compound & space group & system & functional & mean atomic volume [Å³ per atom] & experiment \\
\hline
K4Ta3NbO12 & Im-3m & - & vdW-DF2 & 14 & - \\
Hf₄PdHg & No. 123 & - & HSE06 & 21 & - \\
YSc₅AlN₇ & No. 160 & -3% uniaxial deformation along [11̄00] & HSE06 & 11 & - \\
Ta3W2Ru & P4/mmm & - & optB88-vdW & 17 & - \\
Cd₃Se₂Te & No. 156 & - & PBEsol+U+D4 & 29 & - \\
Au₅Cu & No. 189 & - & EAM (force field) & 16 & - \\
TiSn3S6Te2 & P3m1 & - & LDA & 23 & - \\
Ba₄MgZn & No. 123 & - & PBEsol & 43 & - \\
LiK₃S₂ & No. 115 & - & r²SCAN & 30 & - \\
SrMgInAl₂ & No. 44 & - & TPSS & 25 & - \\
K₂BeO₂ & No. 139 & - & SCAN+rVV10 & 18 & - \\
Mg2AuGaSe4 & I-42m & at 8 GPa & MS1 & 23 & - \\
NaAu₂PSe₄ & No. 23 & P = 1.5 GPa & PET-OMat-S (machine-learned potential) & 25 & - \\
Al₃P₂As & No. 156 & +0.75% (0001) biaxial strain & PBEsol & 21 & - \\
L10 CoPt & - & - & MEAM (force field) & 14 & volume 13.34 Å³/atom (diffraction) \\
MgZnO2 & R3m & -4.5% uniaxial strain along [11-20] & rigid-ion Morse (force field) & 12 & - \\
Ga₂AlP₃ & No. 20 & - & PBEsol & 20 & - \\
GaAl₃N₃As & No. 6 & +1.6% uniaxial deformation along [100] & PBEsol & 13 & - \\
MnP-type NiGe & - & - & optPBE-vdW & 14 & volume 13.40 Å³/atom (diffraction) \\
Ca₆ZrSe₈ & No. 225 & P = 2 GPa & HSE06 & 26 & - \\
beta-V₂O₅ & - & - & HSE06+D3(BJ) & 11 & V2O5 (Pmmn): volume 12.91 Å³/atom (diffraction) \\
Cs2GeCl4Br2 & I4/mmm & - & HSE06 & 34 & - \\
MgCdZn₂Se₂S₂ & No. 5 & - & r²SCAN & 23 & - \\
CaAuAg & Imm2 & - & HSE03 & 23 & - \\